Computed values

Compound; Symmetry; Case; Method; Remark; Result; experiment
PtTeO₄; I4̄; -; DFT (r2SCAN); -; lowest zone-center optical phonon frequency (negative if imaginary) 146.2 1/cm; -
Ir₂InGa; P4/mmm; -; MS2; doubtful: it includes the strain energy of another functional's geometry; enthalpy of formation -0.27 eV/atom; -
Ba₂AlNbO₆; Fm3̄m; -; G0W0+BSE; -; "binding energy of the lowest Q = 0 exciton 0.990 eV; BSE refractive index at 589 nm 2.119"; -
InN; F-43m; -; GFN1-xTB (tight binding); -; cell volume per atom 17.4 A^3/atom; InN (P63mc): volume 15.39 Å³/atom (diffraction)
Bi₂GeO₅; Cmc2₁; -; DFT (r2SCAN); -; longest Ge bond length in the first coordination shell 1.796 Å; -
MgAu₃; I4/mmm; -; DFT-PBEsol; -; "in-plane ρλ product 10.20 10⁻¹⁶ Ω m²; c-axis resistivity–mean free path product 8.474 10⁻¹⁶ Ω m²"; -
Ti₂Rh; I4/mmm; -3.6% biaxial strain in the (001) plane; SG4; -; lowest zone-center optical phonon frequency (negative if imaginary) 189.0 1/cm; -
NbPt₂; I4/mmm; -; DFT (r2SCAN); -; enthalpy of formation -0.75 eV/atom; -
Ca2Au2AsP; P3m1; -; PET-MAD-S 1.6 (machine-learned potential); -; cell volume per atom 21.7 A^3/atom; -
In3Al2As4Sb; Imm2; -; DFT (r2SCAN); without LO-TO splitting; highest optical phonon frequency at Γ 351 1/cm; -
Sr₂Cu₂InSi; P4mm; -; optB86b-vdW; -; enthalpy of formation -0.29 eV/atom; -
HgZnSeS; Cc; -; DFT (r2SCAN); -; conduction-band effective mass 0.08 m₀; -
Li₅AgCu₄; Cmmm; -1.5% uniaxial strain along [100]; DFT (r2SCAN); -; lowest zone-center optical phonon frequency (negative if imaginary) 55.01 1/cm; -
Ti₆Sc₂O; P3̄m1; -; DFT (r2SCAN); -; N(E) within ~0.2 eV of E_F 0.878 states/eV per atom; -
Rb₂Zn₂OSeS; Cm; -; DFT-PBEsol; -; conduction-band effective mass 0.23 m₀; -
CaTi2O4-type MgAl₂O₄; -; +0.5% uniaxial strain along [001]; DFT-PBEsol; without LO-TO splitting; highest optical phonon frequency at Γ 778 1/cm; unstrained MgAl2O4 (cubic spinel, Fd-3m): highest zone-centre phonon 782 cm⁻¹ (single crystal, Raman spectroscopy)